As measured, unstrained InTaO4 (P2/c) has a volume of 11.98 Å³/atom (diffraction). We ran LAK on wolframite InTaO4 (P2/c) (uniaxial [100] strain of -1%) and found that its volume is 12.4 Å³/atom.

When W7Co6 (R-3m) (+2.4% biaxial strain parallel to (10-10)) is calculated with r2SCAN, the volume is 13.4 Å³/atom.

We ran PET-OMat-S (machine-learned potential) on MoPt3Ni (C2/c) and found that its volume is 14.6 Å³/atom.

When TaPd7 (Fm-3m) is calculated with PET-OMat-S (machine-learned potential), the volume is 15.4 Å³/atom.

We ran PBEsol on Mg3Au2Zn (Cmmm) (-2% uniaxial strain along [010]) and found that its volume is 17.1 Å³/atom.

When Cu3AsS3Se (Cm) (-1.5% biaxial strain parallel to (010)) is calculated with MACE-MPA-0 (machine-learned potential), the volume is 19.1 Å³/atom.

We ran SevenNet-0 (machine-learned potential) on RuCo2NiAl4 (P4/mmm) (+1.2% biaxial strain parallel to (100)) and found that its volume is 12.4 Å³/atom.

When BaSrSbI (R3m) is calculated with SevenNet-0 (machine-learned potential), the volume is 43.5 Å³/atom.